Computed values

Crystal; Space group; System; Method; Remark; Result; measured
Ti8CN3; C222; +3.6% biaxial strain in the (001) plane; GFN1-xTB (tight binding); -; volume per atom 12.8 Å³ per atom; -
W2Mo2S3Se5; Pm; -; HSE06@PBE; -; theoretical energy gap 1.18 eV; -
Ca3ZnF8; Cmmm; -; MACE-MPA-0 (machine-learned potential); -; volume per atom 15.4 Å³ per atom; -
AuAlI4; R-3m; -; PBE+D3(BJ); -; enthalpy of formation -0.42 eV per atom; -
GeSi7; R3; -1.5% biaxial strain in the (0001) plane; PBEsol; doubtful; density of states within about 0.2 eV of the Fermi energy 0.128 states/eV per atom; -
CoNi3Si8; Pmmm; biaxial ε_∥ = -1%, (001) plane; GFN1-xTB (tight binding); -; "elastic strain energy 1.108 meV atom⁻¹; average in-plane stress (tensile positive) -1.355 GPa"; -
VMoN2; P-6m2; -; PET-OMAD-S (machine-learned potential); -; enthalpy of formation -1.01 eV per atom; -
WMo2VS8; Imm2; -; r2SCAN+D3(BJ); -; "cell parameter a 3.168 angstrom; lattice constant b 24.34 angstrom; c-axis length 5.494 angstrom; mass per unit volume 5.354 g cm⁻³; ⟨d_NN⟩ 2.378 angstrom; minimum distance from W to its nearest neighbors 2.377 angstrom"; -
LiPF4; P-43m; -; PBEsol; -; hole effective mass (harmonic mean over directions) 5.385 m0; -
SrPbTi2O6; P4mm; -; SevenNet-l3i5+D3(BJ) (machine-learned potential); doubtful: the cell is unstable against strain in DFT; "elastic tensor component C44 27.96 GPa; Poisson's ratio (Hill) 0.320; aggregate compressional wave velocity V_P 5.376 km/s; transverse wave speed c_T in a polycrystalline solid 2.767 km/s; Debye characteristic temperature from elastic data 399.5 K"; -
WSeTe; -; two-dimensional (2D) nanosheet, biaxially strained in plane by -1%; PBEsol; -; conduction-band effective mass 0.51 m0; -
ordered Zr0.25Ti0.75O2; Cmmm; sheared by +1.5% between the [100] and [010] axes; rigid-ion Morse (force field); -; "elastic strain energy 0.619 meV atom⁻¹; τ 1.204 GPa"; -
Li3SbTe4; P-43m; -; r2SCAN; -; volume per atom 39.4 Å³ per atom; -
Na2O; P63/mmc; -; r2SCAN; doubtful: the cell is unstable against strain in DFT; "elastic tensor component C11 89.37 GPa; elastic tensor component C12 89.79 GPa; elastic tensor component C13 23.85 GPa; elastic tensor component C33 43.01 GPa; elastic tensor component C44 37.49 GPa"; -
PbVO2Se; P4/mmm; -; PBEsol; -; volume per atom 15.4 Å³ per atom; -
SOD-MgO; -; -; PET-OMAD-S (machine-learned potential); -; volume per atom 14.6 Å³ per atom; MgO (Fm-3m): volume = 9.35 Å³/atom (300 K, diffraction)